DFT results

| Crystal | Space group | System | experiment | Method | Computed band gap [eV] |
|---|---|---|---|---|---|
| SbF3 | Fm-3m, no. 225 | - | SbF3 (Ama2): optical gap = 4.3 eV (UV-vis-NIR absorption edge) | HSE06 | 5.0 |
| Au2Pd2AgNi | P3m1, no. 156 | at the lattice parameters of NiAgPd2In2 | - | HSE06 | 0.0 |
| VTa2HfO8 | C222, no. 21 | at 12 GPa | - | HSE06 | 0.0 |
| RhCuIn3 | I4mm | - | - | BEEF-vdW | 0.0 |